Sr5Al9 (R-3m): theory against experiment

Volume. Measurements give 25.47 Å³/atom (diffraction). Calculations give 25.21 Å³/atom with PET-MAD-S 1.6 (machine-learned potential), 24.51 Å³/atom with PET-OMAD-S (machine-learned potential), 25.34 Å³/atom with DFT-PBE and 25.23 Å³/atom with DFT (r2SCAN).

Lattice constant a. Experiment gives 5.881 Å (diffraction). Calculations give 5.866 Å with DFT-PBE.

Lattice constant c. Experiment gives 35.71 Å (diffraction). Calculations give 35.72 Å with DFT-PBE.